Simulation summary

GeSi₇ (P4̄3m, #215) (uniaxially strained by -1.2% along [111]) was studied in GLLB-SC, where its calculated VBM–CBM gap equals 0.58 eV.
beta-GaS (P63/mmc) was studied in rev-vdW-DF2, where its lowest Γ-point phonon frequency excluding acoustic modes (imaginary reported as negative) equals 29.36 cm^-1, its average κL at 300 K equals 20.41 W/m·K, its lattice thermal conductivity κ⊥ (normal to c) at 300 K equals 29.64 W/m·K, its c-axis phonon thermal conductivity κph at T = 300 K equals 1.975 W/m·K and its isotopically pure lattice thermal conductivity κ_pure at 300 K, averaged over x, y and z equals 21.80 W/m·K. In experiments on it, the thermal conductivity is 10 W/(m K) (single crystal, in the basal plane, 295 K, steady-state heat flow).
SrLaAg2As2 (P-3m1) was studied in HSE, where its atomic volume equals 24.5 Å^3/atom.
Within HSE, HgAlSBr (Cm, #8) (same cell size and shape as HgAlSeBr) is found to have a calculated VBM–CBM gap of 2.14 eV.
V₂Mo (P3̄m1, #164) was studied in GGA-PBEsol, where its calculated VBM–CBM gap equals 0.00 eV.
Within evGW@r2SCAN, K₂Sn₂TeSe₅ (P1, #1) is found to have a calculated lowest direct bandgap of 2.803 eV.
Within r2SCAN+D3(BJ)-ATM, Zr3GeO8 (I-42m) (-1% biaxial strain in the (110) plane) is found to have an average electronic part of the relative permittivity of 4.785 and a polarization-averaged long-wavelength refractive index of 2.188.
RbBrF₂ (P6₃/mmc, #194) (biaxial ε∥ = +1%, (0001) plane) was studied in AM05 (remark: without LO-TO splitting), where its highest Γ-point phonon frequency equals 509 cm^-1.
TaGe (P3m1, #156) was studied in r²SCAN (remark: doubtful: it relaxed to a cell whose proportions differ from the given one's by over 8%), where its atomic volume equals 17.8 Å^3/atom.
HfAgZnIn (P4mm, #99) was studied in GGA-PBEsol, where its elastic modulus C13 equals 90.27 GPa, its elastic modulus C33 equals 137.4 GPa, its elastic modulus C44 equals 58.98 GPa, its ν_VRH equals 0.323, its longitudinal sound speed in the polycrystalline material equals 3.919 km/s and its transverse elastic wave velocity in the polycrystal equals 2.004 km/s.
Li3Cl2At (Imm2) was studied in GGA-PBEsol, where its Debye temperature from elastic constants equals 155.3 K.
Within r²SCAN, Mg5NiO6 (C2/m) is found to have a net magnetic moment μ of 0.17 μB per atom.
Within r²SCAN, B1 CdO is found to have an atomic volume of 13.2 Å^3/atom. When CdO (Fm-3m) is measured, the volume is 12.95 Å³/atom (diffraction).
Within evGW0@PBEsol, Ca₂ZrGeN₄ (P2/m, #10) (P = 4 GPa) is found to have a calculated VBM–CBM gap of 1.62 eV.
Within GGA-PBEsol, MgHg2Te3 (Cmc21) (remark: without LO-TO splitting) is found to have a highest Γ-point phonon frequency of 245 cm^-1.
WGe₂ (I4/mmm, #139) was studied in LDA, where its lowest Γ-point phonon frequency excluding acoustic modes (imaginary reported as negative) equals 173.6 cm^-1.